Computed values

PBEsol predicts that a neutral As vacancy (4-fold site) in Y2Ni4CuAs3 (space group P-4m2) (30-atom cell, from the pure elements) has a formation energy of 3.6 eV.

r2SCAN+rVV10 predicts that Fe₁₁Si (space group C2/m, No. 12) has a density of states within about 0.4 eV of the Fermi level of 0.583 states/eV per atom, a spin polarisation near the Fermi level of -38.40 % and a largest spin moment on one atom of 2.788 μB.

r2SCAN0 predicts that P substituting for O (next to 4 Y) in Y₆MoO₁₂ (space group R3̄, No. 148) (1/36 substitution) has a theoretical gap between filled and empty levels of 1.925 eV, a net spin moment of the cell of 1 μB and a largest spin moment on one atom of 0.615 μB.

PET-OMat-S (machine-learned potential) predicts that Sn₇Si₅ (space group Cm, No. 8) has a volume of 32 Å³/atom.

HSE06 predicts that neutral H in an interstitial position in Ba₂TiSnO₆ (space group Fm3̄m, No. 225) (periodic cell with 40 atoms) has a theoretical widest gap near the Fermi level of 3.196 eV, a theoretical gap between filled and empty levels of 1.054 eV, a net spin moment of the cell of 1 μB and a largest spin moment on one atom of 0.711 μB.

r²SCAN gives Ta2Nb5 (space group C2/m) a lattice constant a of 9.907 Å, a lattice constant b of 4.674 Å and a lattice constant c of 5.475 Å.

PET-OMat-S (machine-learned potential) predicts that La₆Sc₃Pd₂Ir₁₀Sb₉ (space group C2, No. 5) (middle impurity pair) has an interaction energy of the pair (negative for attraction) of -0.035 eV.

PBEsol gives the (110) surface of HfCoNiIn (space group F-43m) (6.6 Å film) a density of states within about 0.2 eV of the Fermi level of 0.739 states/eV per atom and a largest spin moment on one atom of 0.000 μB.

PET-OMAD-S+D3(BJ) (machine-learned potential) predicts that Se substituting for S (6-fold site) in BaMg₂S₃ (space group Immm, No. 71) (1/27 substitution) has a substitution energy of 0.6 eV.

As measured, bulk SrCu2As2 (I4/mmm) has a band gap of 0 eV (metallic, no gap). HSE12s gives a (1 0 0)-oriented SrCu₂As₂ surface (space group P4/nmm, No. 129) (t_film = 6.4 Å) a theoretical band gap of 0.0 eV.

r²SCAN predicts that a neutral W vacancy in WCr₂ (space group Fd3̄m, No. 227) (in the chromium-rich limit, using a cell of 24 atoms) has a formation energy of 4.3 eV.

PBEsol gives Sr2BiSbO6 (space group R3) a volume of 16 Å³/atom.

PBEsol predicts that a (1 0 0)-oriented CaCuAl surface (space group Pnma, No. 62) (t_film = 10.5 Å) has a surface energy of 1.2 J/m2.

PBEsol gives Te substituting for Bi in Ba₅Bi₃ (space group P6₃/mcm, No. 193) (1/12 substitution) a density of states within about 0.4 eV of the Fermi level of 0.604 states/eV per atom.

DSH gives a neutral Ca-on-I antisite defect (site 1 of 2) in Ca₂HgI₄ (space group R3̄m, No. 166) (periodic cell with 28 atoms) (remark: doubtful) a theoretical widest gap near the Fermi level of 1.599 eV and a net spin moment of the cell of 1 μB.

HSE06+D3(BJ) predicts that Si substituting for Se (site 3 of 4) in 6R-TaSe₂ (1/16 substitution) (remark: doubtful: it includes the strain energy of another functional's geometry) has a substitution energy of 3.2 eV.

PBEsol predicts that a (0 1 0)-oriented Ga₅AlN₃Sb₃ surface (space group Cm, No. 8) (t_film = 11.1 Å) has an electron affinity of 4.0 eV.

r²SCAN gives Pb substituting for In (site 1 of 3) in In7Te10 (space group R32) (1 in 14) a net spin moment of the cell of 1 μB and a largest spin moment on one atom of 0.103 μB.

LDA gives a (1 0 0)-oriented Ti₂TaNi₂Al₅ surface (space group P4/mbm, No. 127) (t_film = 17.2 Å) a theoretical band gap of 0.0 eV.

LDA gives a (112̄0)-oriented RbGaPH surface (space group P3m1, No. 156) (t_film = 3.9 Å) (remark: doubtful: it includes the strain energy of another functional's geometry) a surface energy of 0.5 J/m2.

r²SCAN gives a neutral Ti-on-Ta antisite defect in Ti₂TaMo₃ (space group P3m1, No. 156) (pure-element reservoirs, 36-atom supercell) a formation energy of 0.1 eV.

PBEsol gives a neutral O vacancy (site 3 of 8) in NbTi3O8 (space group Cm) (36-atom cell, from the pure elements) a formation energy of 5.4 eV.

PBEsol gives NaLiC₂N₂ (space group Pmc2₁, No. 26) a volume of 21 Å³/atom.

MS-PBEl predicts that a neutral P vacancy (site 4 of 7) in In₇GaP₇Sb (space group Cm, No. 8) (periodic cell with 32 atoms) has a theoretical gap between filled and empty levels of 0.000 eV.

HSE06 gives Te substituting for Br in a sheet of RhBr₃ (1/24 substitution) a theoretical widest gap near the Fermi level of 1.849 eV, a theoretical gap between filled and empty levels of 1.849 eV, a net spin moment of the cell of 1 μB and a largest spin moment on one atom of 0.450 μB.

r²SCAN gives a (0 0 1)-oriented Pt₅NiCu₆ surface (space group Immm, No. 71) (t_film = 11.4 Å) a density of states within about 0.2 eV of the Fermi level of 0.701 states/eV per atom, a spin polarisation near the Fermi level of -34.62 % and a largest spin moment on one atom of 0.732 μB.

LDA gives the (11-20) surface of Hf2PdNi3Al2 (space group P3m1) (10.2 Å film) (remark: doubtful: it includes the strain energy of another functional's geometry) a surface energy of 2.3 J/m2.

PBEsol predicts that a (0 1 0)-oriented Ca₂PF surface (space group Pmmn, No. 59) (t_film = 8.5 Å) has an electron affinity of 1.8 eV.

PBEsol predicts that a neutral Sb-on-P antisite defect in Sc₆AsP₂Sb₃ (space group C2/m, No. 12) (pure-element reservoirs, 36-atom supercell) has a formation energy of 1.4 eV.

HSE06 gives Ti6NiBi2 (space group P31m) a density of states within about 0.4 eV of the Fermi level of 0.642 states/eV per atom.

r²SCAN gives Sb substituting for Sn in CoSn₂ (space group I4/mcm, No. 140) (6.25% Sb doping) a lattice constant a of 6.298 Å, a lattice constant c of 5.457 Å, a mean distance from the doped site to its 15 nearest neighbours of 3.140 Å and a change in volume per atom of 0.153 %.

LDA predicts that the (010) surface of CdZn2Te3 (space group Imm2) (13.2 Å film) has an electron affinity of 4.2 eV.